MoNi4 (I4/m), +1.5% biaxial strain in the (001) plane; HSE06; calculated Eg 0.00 eV; vs measured: unstrained MoNi4 (I4/m): band gap 0 eV (metallic, no gap)
Si7Sn (R3, no. 146); PBEsol; atomic volume 19.3 Å3/atom
RuAl7 (P4/mmm); PBEsol; atomic volume 15.1 Å3/atom
S3Se2Sn3Te (P3m1, no. 156); HSE06; density of states within about 0.2 eV of the Fermi energy 0.115 states/eV per atom
InAl3N2As2 (P3m1), +1% biaxial strain in the (11-20) plane; PBEsol+D3(BJ)+SOC; density of states within about 0.2 eV of the Fermi energy 0.094 states/eV per atom
Pt6AuBi (Fm-3m); HISS; bulk modulus B 221 GPa
antiperovskite Co3MgC (Pm-3m); rVV10; atomic volume 10.9 Å3/atom
CsBrF6 (R-3m); PBEsol+D3(BJ); atomic volume 17.9 Å3/atom; vs measured: CsBrF6 (R-3): volume 17.48 Å³/atom (diffraction)
MgAg2GeS4 (P-42m); r²SCAN; elastic modulus C33 79.14 GPa; elastic modulus C44 23.58 GPa; Poisson's ratio νH in the Hill approximation 0.369; aggregate compressional wave velocity VP 4.532 km s⁻¹; transverse acoustic velocity vT in polycrystalline form 2.063 km s⁻¹; Debye temperature from elastic wave velocities 245.9 K
MgSSeZn (P1, no. 1); r2SCAN+rVV10; atomic volume 22.0 Å3/atom
As6BaSr8 (R-3, no. 148); PBEsol (remark: doubtful); average high-frequency dielectric constant 8.968; long-wavelength index of refraction (isotropic average) 2.995
cupric selenite (P-1, no. 2), at 6 GPa; r2SCAN+D3(BJ) (remark: not the ground state; without LO-TO splitting); highest Γ-point phonon frequency 829 cm-1